DFT results

monoclinic hafnium oxide, under an applied pressure of 6 GPa / r2SCAN / theoretical E_g 4.78 eV [experiment: HfO2 (monoclinic, P21/c) at ambient pressure: band gap = 5.7 eV]
scandium phosphate (ScPO4) [#13] / r2SCAN0 / theoretical E_g 6.46 eV [experiment: ScPO4 (I41/amd): optical gap = 7.5 eV (powder, exciton peak in VUV luminescence excitation spectrum)]
SnBrI3 [#4], under an applied pressure of 2 GPa / r2SCAN+D3(BJ) (remark: doubtful) / theoretical E_g 1.83 eV
Ba2MgO3 [#164] / PBE0 / theoretical E_g 4.22 eV